formula, space group, case, functional, remark, result, measured
MnNi2Pt, Pmmm, -, DFT (PBEsol), -, atomic volume 12.1 Å³/atom, -
Al5IrPt4, P4/mmm, fixed IrCo4Al5 cell, HSEsol, -, computed Eg 0.00 eV, -
CoHg4Y5, P4/mmm, -, DFT (PBEsol), -, atomic volume 23.3 Å³/atom, -
Cd2MgO4Sn, Imm2, at a pressure of 20 GPa, hybrid DFT (HSE06), -, computed Eg 0.00 eV, -
CoZr4N5, I4/m, -, PET-OMat-S (machine-learned potential), not the ground state, Hill shear modulus 106.2 GPa; Young's modulus (Voigt–Reuss–Hill average) 276.1 GPa; elastic modulus C11 386.4 GPa; elastic modulus C12 172.7 GPa; elastic modulus C13 123.5 GPa; elastic modulus C33 454.6 GPa, -
HfIrSn, F-43m, -, hybrid DFT (HSE06), doubtful: it includes the strain energy of another functional's geometry, structural energy difference relative to the P-62m form 10.14 meV atom⁻¹, -
BCr2, I4/mcm, +1% (001) biaxial strain, r2SCAN+rVV10, -, atomic volume 9.3 Å³/atom, unstrained BCr2 (I4/mcm): volume = 9.67 Å³/atom (diffraction)
Mn6CO2, P-31m, at 10 GPa, DFT (r2SCAN), doubtful, elastic modulus C44 52.00 GPa; Poisson's ratio (Voigt–Reuss–Hill average) 0.336; polycrystalline longitudinal sound velocity 6.143 km s⁻¹; aggregate shear-wave velocity VS 3.055 km s⁻¹; elastic Debye temperature θD 462.6 K, -
LaAuSeSO8, P3m1, -, evGW@r2SCAN, -, computed Eg 5.08 eV, -
AuCaHg3, I4mm, -, hybrid DFT (HSE06), without LO-TO splitting, highest Γ-point phonon frequency 133 cm-1, -
CdO7Si2Zr, C2, "[100] axis strained by -4.5%, remaining dimensions unchanged", DFT (LDA), -, directionally averaged hole effective mass (harmonic mean) 2.005 m₀, -
CdSnS, P3m1, -1.2% biaxial strain in the (0001) plane, DFT (r2SCAN), -, atomic volume 23.6 Å³/atom, -